In the lab, BiTaO4 (phase not stated) shows a band gap of 2.7 eV. When BiTaO4 (I41/amd) is calculated with r²SCAN, the theoretical band gap is 3.34 eV.

Experiment gives AgGaSeS (alloy, I-42d) a band gap of 2.33 eV (nanostructure, UV-vis absorption edge extrapolation). We ran B3LYP on AgGaSeS (P-4m2) (2 + 2 superlattice) and found that its theoretical band gap is 1.47 eV.

When Pt2B (P4/mmm) is calculated with HSE12s, the theoretical band gap is 0.00 eV.

We ran HSE06 on MgZnPN$_{3}$ (Cm) (periodic 2/2 multilayer) and found that its theoretical band gap is 4.44 eV.